First-principles data

At the isotropic Eliashberg theory in PBEsol level, ScZr3N4 (Pm-3m) shows a Tc (isotropic Migdal–Eliashberg) of 3.1 K.
According to isotropic Eliashberg theory in PBEsol, AuTlPb (F4̄3m) has a Tc (isotropic Migdal–Eliashberg) of 1.5 K.
At the isotropic Eliashberg theory in PBEsol level, HfRe2 (Fd-3m) shows a Tc (isotropic Migdal–Eliashberg) of 13.0 K. Measurements on HfRe2 (C14, P63/mmc) find a superconducting temperature of 4.8 K.
At the isotropic Eliashberg theory in PBEsol level, Hf2PdH2 (I4/mmm) shows a Tc (isotropic Migdal–Eliashberg) of 4.6 K.
According to isotropic Eliashberg theory in PBEsol, TaCdPbSb (P4/nmm) has a Tc (isotropic Migdal–Eliashberg) of 1.6 K.
According to isotropic Eliashberg theory in PBEsol, LaPtP (I4₁md) has a Tc (isotropic Migdal–Eliashberg) of 0.9 K.
According to isotropic Eliashberg theory in PBEsol, NaCuH3 (Pm-3m) has a Tc (isotropic Migdal–Eliashberg) of 3.4 K.
According to isotropic Eliashberg theory in PBEsol, CdI2-type rhodium ditelluride has a Tc (isotropic Migdal–Eliashberg) of 2.8 K. In the lab, RhTe2 (C2, Pa-3) shows a superconducting temperature of 1.51 K.
At the isotropic Eliashberg theory in PBEsol level, RhPt₄SnP (P4/mmm) shows a Tc (isotropic Migdal–Eliashberg) of 0.0 K.
According to isotropic Eliashberg theory in PBEsol, Ca₃Cu₂N₃ (I4/mmm) has a Tc (isotropic Migdal–Eliashberg) of 0.0 K.
According to isotropic Eliashberg theory in PBEsol, YCo₂B₂ (I4/mmm) has a Tc (isotropic Migdal–Eliashberg) of 0.0 K.
At the isotropic Eliashberg theory in PBEsol level, NaSn₂Sb₂ (R3̄m) shows a Tc (isotropic Migdal–Eliashberg) of 3.6 K.
At the isotropic Eliashberg theory in PBEsol level, Zr₂Cu (I4/mcm) shows a Tc (isotropic Migdal–Eliashberg) of 15.1 K. When Zr2Cu (I4/mmm) is measured, the superconducting temperature is 1 K.
According to isotropic Eliashberg theory in r2SCAN, Cs₂AgPbBr₂Cl₄ (I4/mmm) has a Tc (isotropic Migdal–Eliashberg) of 0.2 K.
At the isotropic Eliashberg theory in PBEsol level, ZrBe₂ (P6₃/mmc) shows a Tc (isotropic Migdal–Eliashberg) of 0.0 K.
At the isotropic Eliashberg theory in PBEsol level, Zr6AuBi (Pm-3) shows a Tc (isotropic Migdal–Eliashberg) of 0.4 K.
At the isotropic Eliashberg theory in PBEsol level, Ti₂TcAg (P4/mmm) shows a Tc (isotropic Migdal–Eliashberg) of 1.9 K.
According to isotropic Eliashberg theory in PBEsol, LiPtGa₂ (Fm3̄m) has a Tc (isotropic Migdal–Eliashberg) of 0.4 K.
At the isotropic Eliashberg theory in PBEsol level, La₂Ni₂In (Cmmm) shows a Tc (isotropic Migdal–Eliashberg) of 1.1 K. As measured, La2Ni2In (P4/mbm) has a superconducting temperature of 0.89 K (on a single crystal).
According to isotropic Eliashberg theory in PBEsol, LaRu₂P₂ (I4/mmm) has a Tc (isotropic Migdal–Eliashberg) of 2.9 K. Measurements on it find a superconducting temperature of 4.1 K (by magnetisation measurements, on single crystals).
According to isotropic Eliashberg theory in PBEsol, CaRh₂B₂N (I4/mmm) has a Tc (isotropic Migdal–Eliashberg) of 0.2 K.
At the isotropic Eliashberg theory in PBEsol level, ScMo₂GaB₄ (P6̄m2) shows a Tc (isotropic Migdal–Eliashberg) of 0.0 K.
At the isotropic Eliashberg theory in PBEsol level, BaPtCd₂ (Cmcm) shows a Tc (isotropic Migdal–Eliashberg) of 0.2 K.
According to isotropic Eliashberg theory in PBEsol, MgSn3SbTe3 (Pm-3m) has a Tc (isotropic Migdal–Eliashberg) of 0.2 K.
According to isotropic Eliashberg theory in PBEsol, CaN₂ (calcium diazenide) (I4/mmm) has a Tc (isotropic Migdal–Eliashberg) of 0.9 K.
According to isotropic Eliashberg theory in PBEsol, SrZn₂ (Imma) has a Tc (isotropic Migdal–Eliashberg) of 0.5 K.
According to isotropic Eliashberg theory in PBEsol, Ba₂AuTl (Fm3̄m) has a Tc (isotropic Migdal–Eliashberg) of 0.8 K.
At the isotropic Eliashberg theory in PBEsol level, LiScSiAs (P4/nmm) shows a Tc (isotropic Migdal–Eliashberg) of 5.6 K.
At the isotropic Eliashberg theory in PBEsol level, MoCoP₂ (P6₃/mmc) shows a Tc (isotropic Migdal–Eliashberg) of 1.4 K.
At the isotropic Eliashberg theory in PBEsol level, LaRhC2 (Amm2) shows a Tc (isotropic Migdal–Eliashberg) of 0.0 K.
At the isotropic Eliashberg theory in PBEsol level, RaAc3Bi4 (Pm-3m) shows a Tc (isotropic Migdal–Eliashberg) of 0.0 K.
At the isotropic Eliashberg theory in PBEsol level, ScZnAl (Imma) shows a Tc (isotropic Migdal–Eliashberg) of 0.2 K.